tetragonal Sr2Cu2ZnO2S2 (I4/mmm), (1 0 3)-oriented surface, top layer ZnO, then Sr, from the bulk band edges | r²SCAN | ionization potential: 3.66 eV
monoclinic Ca7CuPt2O12 (C2), (0 0 1)-oriented surface, top layer O, then 2 Ca, from the bulk band edges | HSE06 | ionization potential: 4.37 eV
monoclinic CsSnCl3, (0 1 1)-oriented surface, top layer Cl, then Sn, Cl and Sn, from the bulk band edges | r2SCAN+rVV10 | ionization potential: 6.22 eV [observed: CsSnCl3 (Pm-3m): ionisation energy = 6.44 eV (film, UPS aligned with DFT DOS)]
triclinic C18H10N4O4Zn (P-1), (0 1 -1)-oriented surface, top layer half a plane of C, then H, from the bulk band edges | r2SCAN+rVV10 | ionization potential: 6.01 eV
monoclinic RbSbO2 (C2/c), (1 1 0)-oriented surface, top layer Rb, then O, from the bulk band edges | r²SCAN | ionization potential: 3.33 eV
cubic NiGaCr4Se8 (F-43m), (1 1 1)-oriented surface, top layer half a plane of Cr, then Ga, from the bulk band edges | HSE06 | ionization potential: 5.24 eV
cubic NaSbF6 (Fm-3m), (1 0 0)-oriented surface, top layer F, then NaSbF4, from the bulk band edges | r²SCAN | ionization potential: 10.56 eV
rhombohedral AgNi(SO4)2 (R-3), (10-14)-oriented surface, top layer O, then O and O, from the bulk band edges | HSE06 | ionization potential: 8.62 eV
monoclinic ZnNiP4O12 (C2/c), (1 1 -1)-oriented surface, top layer half a plane of O, then Zn (out of ZnO), O, PO, O, O, O, PO, P (out of PO) and O, from the bulk band edges | HSE06 | ionization potential: 10.16 eV
perovskite TlCrO3, (1 2 1)-oriented surface, top layer O, then 2 O, from the bulk band edges | r2SCAN+U | ionization potential: 5.93 eV
triclinic Tl3B3S10 (P-1), (0 1 1)-oriented surface, top layer Tl, then Tl and TlS2, from the bulk band edges | HSE06 | ionization potential: 5.43 eV
Ba2TbNbO6 (I4/m), (110) surface, ending in O over 2 Ba, from the bulk band edges | HSE06 (remark: 4f levels left out) | ionization potential: 4.84 eV